Calculations on the (101) surface plane of ZrMgN2 in I4_1/amd, #141 (d_slab = 4.0 Å) with TM yield a calculated band gap of 1.81 eV.
With PBEsol+SOC, we obtain for TlMoOI4 in C2, #5 (remark: not the ground state) a calculated band gap of 0.00 eV.
With SOGGA, we obtain for the (10-10) surface plane of Sn2Ga3NiY3 in P-62m, #189 (d_slab = 12.4 Å) a calculated band gap of 0.00 eV.
With r²SCAN-L, we obtain for the (10-10) surface plane of RuTi5 in P6_3/mmc, #194 (d_slab = 14.1 Å) a calculated band gap of 0.00 eV.
Calculations on the (100) surface of HfPd2Au6 in C2/m (11.7 Å film) with DFT (PBEsol) yield a calculated band gap of 0.00 eV.
With PBEsol+D3(BJ), we obtain for the (101) surface plane of Cs2TeI4 in I4/mmm, #139 (d_slab = 19.3 Å) a calculated band gap of 1.61 eV.
With HSE06 hybrid DFT, we obtain for RhVSb in F-43m, #216 a calculated band gap of 0.00 eV.
With HISS+SOC, we obtain for a (001)-oriented film of InPt3Rh (~8 Å thick ({110} of the parent tetragonal lattice), outermost In replaced by Cd) a calculated band gap of 0.00 eV.
Calculations on the (11-20) surface of YTaN2 in P63/mmc (4.7 Å film) with r²SCAN+SOC yield a calculated band gap of 0.00 eV.
Calculations on the (100) surface plane of In2Pd4Ca in P4_2/mnm, #136 (d_slab = 11.7 Å) with HSE06 hybrid DFT yield a calculated band gap of 0.00 eV.
With mBEEF, we obtain for the (110) surface of MgY2Au in P4/mmm (10.4 Å film) a calculated band gap of 0.00 eV.
With HSE06 hybrid DFT, we obtain for the (100) surface of Ti2CoIn in C2/m (6.2 Å film) a calculated band gap of 0.00 eV.
With HSE06 hybrid DFT, we obtain for the (10-10) surface plane of FeTaB in P-62m, #189 (d_slab = 10.2 Å) a calculated band gap of 0.00 eV.
Calculations on a (100)-oriented film of Ag3Au8 (thickness ≈ 13 Å, indexed as {510} in the underlying cubic cell, Hg substituted for the outermost Au) with HSE06 hybrid DFT yield a calculated band gap of 0.00 eV.
Calculations on Ag10AuPt in Cm, #8 with r²SCAN-L yield a calculated band gap of 0.00 eV.
With GAM, we obtain for Pb6Te3Se2S in Pmm2, #25 (remark: doubtful: the cells may differ in a second way, such as a distortion that only some of them made, so their differences needn't come from the stated change) a calculated band gap of 0.86 eV.
Calculations on In4SrBaP4 in P2/m, #10 with GW (G₀W₀@HSE06) yield a calculated band gap of 0.82 eV.
Calculations on the (010) surface plane of GaRhYCa in Amm2, #38 (d_slab = 6.0 Å) with r2SCAN meta-GGA yield a calculated band gap of 0.00 eV.
Calculations on the (11-20) surface plane of HgCdMg2Te4 in P3m1, #156 (d_slab = 11.4 Å) with DFT (PBEsol) yield a calculated band gap of 1.43 eV.
Calculations on SnNbY in P4/nmm, #129 with HSE06 hybrid DFT yield a calculated band gap of 0.00 eV.
With r2SCAN meta-GGA, we obtain for SnTiSSe3 in Pm, #6 a calculated band gap of 0.00 eV.
With evGW@r²SCAN, we obtain for In3Ga4AlAs8 in Pm a calculated band gap of 0.78 eV.
With r²SCANh, we obtain for Ag3Na2RbP2 in C2/m, #12 a calculated band gap of 1.25 eV.
Calculations on WTa2Te3S3 in Cm, #8 with SG4 yield a calculated band gap of 0.00 eV.
With r2SCAN meta-GGA, we obtain for TaGe in P2_13, #198 a calculated band gap of 0.00 eV.
With SCAN+rVV10, we obtain for Bi4SeS2Te3 in Pm a calculated band gap of 0.37 eV.
Calculations on a sheet of Bi3Sb3S4Te5 in P1 (1 layer) with rVV10 yield a calculated band gap of 0.82 eV.
Calculations on the (110) surface plane of Al5CuCo4 in P4/mmm, #123 (d_slab = 8.0 Å) with HSE06 hybrid DFT yield a calculated band gap of 0.00 eV.
Calculations on the (001) surface plane of Re4YSi2 in P4_2/mnm, #136 (d_slab = 10.3 Å) with HSE06 hybrid DFT yield a calculated band gap of 0.00 eV.
Calculations on the (100) surface of Ga5P2AsSb2 in Imm2 (8.1 Å film) with HISS yield a calculated band gap of 1.44 eV.
Calculations on the (10-10) surface of Mg5Bi in R32 (4.8 Å film) with HSE06 hybrid DFT yield a calculated band gap of 0.00 eV.
With r2SCAN meta-GGA, we obtain for scheelite-type thulium vanadate a calculated band gap of 0.00 eV. As measured, TmVO4 (I41/amd) has a band gap of 3.7 eV (optical measurement).